DFT results

Formula & Space group & System & Method & Remark & Result & measured \\
\hline
Mg₄LaZn & No. 123 & - & r2SCAN+rVV10 & doubtful & N(E) within ~0.2 eV of EF 0.408 states/eV per atom & - \\
SiGe & No. 199 & - & rev-vdW-DF2 & - & volume 19.8 Å^3/atom & - \\
As₂OSe₂ & No. 4 & - & DFT-LDA & doubtful: it includes the strain energy of another functional's geometry & ΔEf -0.47 eV atom⁻¹ & - \\
Mg₂LuZn₄ & No. 139 & - & r2SCAN meta-GGA & - & calculated energy gap 0.00 eV & - \\
Cu₂Ga₂STe₃ & No. 5 & +1% (001) biaxial strain & DSH+SOC & - & calculated energy gap 1.54 eV & - \\
ZnVGe & No. 129 & - & optPBE-vdW & - & volume 15.5 Å^3/atom & - \\
LaYPd₂ & No. 123 & - & DFT (PBEsol) & - & volume 22.2 Å^3/atom & - \\
Mg₄CuTl & No. 97 & - & DFT (PBEsol) & - & bulk elastic modulus 49 GPa & - \\
Ti₂GeO₆ & No. 162 & - & HSE06 hybrid DFT & - & crystal density 5.043 g cm⁻³; mean nearest-neighbor separation 1.928 Å; lattice parameter a 4.881 Å; c 4.219 Å; average distance from the Ge site to its 6 nearest neighbors 1.924 Å & - \\
Pb₄S₃Se & No. 139 & - & PET-MAD-S 1.6 (machine-learned potential) & - & ΔEf -0.70 eV atom⁻¹ & - \\
Co3Si & P63/mmc & +1.2% uniaxial strain along [0001] & r2SCAN meta-GGA & without LO-TO splitting & highest Γ-point phonon frequency 360 cm^-1 & - \\
Sn₄SSe₂Te & No. 160 & - & HISS & - & calculated energy gap 0.38 eV & - \\
SbNTe & P21/c & +1% biaxial strain in the (001) plane & rVV10 & without LO-TO splitting & highest Γ-point phonon frequency 2290 cm^-1 & - \\
Au2ZnSiTe4 & I-4 & - & DFT (PBEsol) & without LO-TO splitting & highest Γ-point phonon frequency 322 cm^-1 & - \\
LiNaNb2O6 & Pmm2 & - & MACE-MPA-0 (machine-learned potential) & - & volume 13.4 Å^3/atom & - \\
Y₃IrNi₂Al₃ & No. 189 & with the lattice vectors of Y₃IrPd₂Al₃ & DFT (PBEsol) & - & basal-plane resistivity due to electron-phonon scattering at 300 K 94.80 micro-ohm cm; c-axis resistivity due to electron-phonon scattering at 300 K 33.09 micro-ohm cm; e-ph coupling constant 0.591; electron mean free path (EMFP) at 300 K 2.959 nm & - \\
BaSnS2 & Pm & - & r2SCAN meta-GGA & - & volume 28.5 Å^3/atom & BaSnS2 (P21/c): volume = 28.57 Å³/atom (diffraction) \\
MgZn₂Al₃ & No. 65 & - & r2SCAN meta-GGA & - & lowest zone-center optical phonon frequency (negative if imaginary) 93.82 cm^-1 & - \\
Ti₄Al & No. 87 & - & DFT (PBEsol) & - & N(E) within ~0.2 eV of EF 1.328 states/eV per atom; unscreened plasma energy averaged over polarisation directions 2.984 eV; basal-plane Drude plasma energy ħω_p 3.085 eV; c-axis Drude plasma frequency 2.772 eV; orientation-averaged ρλ product 11.13 10⁻¹⁶ Ω m²; basal-plane ρλ 10.50 10⁻¹⁶ Ω m² & - \\
chromium hexafluoride & No. 148 & under 2 GPa pressure & r2SCAN+rVV10 & - & lowest zone-center optical phonon frequency (negative if imaginary) 128.3 cm^-1 & - \\
Ta2Pd & I4/mcm & - & PET-MAD-S 1.6 (machine-learned potential) & - & ΔEf -0.08 eV atom⁻¹ & - \\
CaY₂SbN & No. 123 & - & PET-MAD-S 1.6 (machine-learned potential) & - & lowest zone-center optical phonon frequency (negative if imaginary) 109.4 cm^-1 & - \\
CdO & F-43m & at 3 GPa & r2SCAN meta-GGA & - & lattice parameter a 5.050 Å; crystal density 6.624 g cm⁻³; mean nearest-neighbor separation 2.187 Å; smallest first-neighbour distance of cadmium 2.187 Å; longest Cd–X distance (X = first-shell neighbor) 2.187 Å; volume change -2.588 % & CdO (cubic, Fm-3m) at ambient pressure: density = 8150 kg/m³ (298 K) \\
Cd₂Sn₂P₃Sb & No. 5 & +4.5% (010) biaxial strain & DFT (PBEsol) & - & lowest zone-center optical phonon frequency (negative if imaginary) 49.30 cm^-1 & - \\